AgHP₂O₆ (space group No. 155) was studied in LAK (remark: doubtful), where its average DOS within approximately ±0.2 eV of the Fermi level equals 0.084 states/eV per atom. Within DFT-PBEsol, PbCu₂O₃ (space group No. 65) is found to have an average DOS within approximately ±0.2 eV of the Fermi level of 0.328 states/eV per atom. titanium monofluoride (space group No. 186) (at 10 GPa) was studied in DFT-PBEsol, where its average DOS within approximately ±0.2 eV of the Fermi level equals 0.642 states/eV per atom, its spin polarisation near the Fermi level equals -16.11 % and its largest on-site spin moment equals 0.444 μ_B. NbPtS₄ (space group No. 10) was studied in r2SCAN+D3(BJ), where its average DOS within approximately ±0.2 eV of the Fermi level equals 0.571 states/eV per atom. Within WC, LuYAg6 (space group R-3m) is found to have an average DOS within approximately ±0.2 eV of the Fermi level of 0.554 states/eV per atom. MgCdCu2O4 (space group P4mm) was studied in rev-vdW-DF2, where its average DOS within approximately ±0.2 eV of the Fermi level equals 0.287 states/eV per atom. NbZr2O6 (space group P-3m1) (+2.4% biaxial strain in the (0001) plane) was studied in LAK (remark: doubtful: the average over energy may be far from the value at the Fermi level itself, and can even change the other way), where its average DOS within approximately ±0.2 eV of the Fermi level equals 0.681 states/eV per atom. Eu₂SnTiO₆ (space group No. 123) was studied in DFT-PBEsol (remark: doubtful), where its average DOS within approximately ±0.2 eV of the Fermi level equals 0.461 states/eV per atom and its spin polarisation near the Fermi level equals 86.88 %. Within DFT (LDA), NiFe (space group No. 221) is found to have an average DOS within approximately ±0.2 eV of the Fermi level of 1.568 states/eV per atom, a mean carrier speed at the Fermi energy of 2.348 10⁵ m/s, a spin polarisation near the Fermi level of -83.50 % and a largest on-site spin moment of 2.520 μ_B. In experiments on Fe0.5Ni0.5 (alloy, Fm-3m), the ordered moment is 2.6 μB (for Fe, neutron diffraction and magnetometry). Within LDA (VWN), L10 MnGa is found to have an average DOS within approximately ±0.2 eV of the Fermi level of 0.514 states/eV per atom, a mean carrier speed at the Fermi energy of 4.736 10⁵ m/s, a spin polarisation near the Fermi level of -28.77 % and a largest on-site spin moment of 2.426 μ_B. bcc niobium was studied in DFT (LDA), where its average DOS within approximately ±0.2 eV of the Fermi level equals 1.460 states/eV per atom, its mean carrier speed at the Fermi energy equals 5.802 10⁵ m/s, its orientationally averaged unscreened plasma frequency equals 9.638 eV and its orientation-averaged ρλ product equals 3.757 10⁻¹⁶ Ω m². When it is measured, the plasma energy is 7.21 eV (from infrared Drude fit, optical) and the product of resistivity and mean free path is 3.72 10⁻¹⁶ Ω m² (the material constant of Mayadas et al.). Within AM05, HfWMo₂N₄ (space group No. 12) is found to have an average DOS within approximately ±0.2 eV of the Fermi level of 0.347 states/eV per atom. Within SCAN, PtNiGeSi (space group No. 4) (-1.5% uniaxial strain along [100]) is found to have an average DOS within approximately ±0.2 eV of the Fermi level of 0.423 states/eV per atom. LiAc₄HgGe₂ (space group No. 166) (+3% uniaxial strain along [0001]) was studied in WC, where its average DOS within approximately ±0.2 eV of the Fermi level equals 0.994 states/eV per atom. Within DFT (LDA), HgSiSb2 (space group R3m) (at 4.5 GPa) is found to have an average DOS within approximately ±0.2 eV of the Fermi level of 0.388 states/eV per atom. CuZn₄As₃ (space group No. 187) was studied in rSCAN, where its average DOS within approximately ±0.2 eV of the Fermi level equals 0.245 states/eV per atom. Within PBE+rVV10L, vanadium nitride (space group No. 194) is found to have an average DOS within approximately ±0.2 eV of the Fermi level of 0.494 states/eV per atom and a mean carrier speed at the Fermi energy of 2.596 10⁵ m/s. Al₃Mo₂ (space group No. 69) was studied in DFT-PBE, where its average DOS within approximately ±0.2 eV of the Fermi level equals 0.447 states/eV per atom. Within GFN1-xTB (tight binding), GeC₇ (space group No. 187) (on the lattice of SiC7) is found to have an average DOS within approximately ±0.2 eV of the Fermi level of 0.094 states/eV per atom. Within DFT-PBE, TiMo (space group No. 65) (-0.5% biaxial strain in the (001) plane) is found to have an average DOS within approximately ±0.2 eV of the Fermi level of 1.235 states/eV per atom, a mean carrier speed at the Fermi energy of 4.346 10⁵ m/s, a strain energy of 0.894 meV per atom and an avg. in-plane stress (+ = tension) of -1.260 GPa. RuCo3Si4 (space group R3) (-2% biaxial strain in the (0001) plane) was studied in DFT-PBEsol, where its average DOS within approximately ±0.2 eV of the Fermi level equals 0.570 states/eV per atom, its spin polarisation near the Fermi level equals -28.24 %, its largest on-site spin moment equals 0.243 μ_B, its strain energy equals 11.69 meV per atom and its avg. in-plane stress (+ = tension) equals -8.598 GPa. SrGaAl₂Si (space group No. 164) was studied in RPBE, where its average DOS within approximately ±0.2 eV of the Fermi level equals 0.305 states/eV per atom. Re3B (space group Cmcm) (at 20 GPa) was studied in LAK, where its average DOS within approximately ±0.2 eV of the Fermi level equals 0.494 states/eV per atom. Within DFT-PBE, nickel monoboride (space group No. 63) is found to have an average DOS within approximately ±0.2 eV of the Fermi level of 0.285 states/eV per atom and a mean carrier speed at the Fermi energy of 4.778 10⁵ m/s.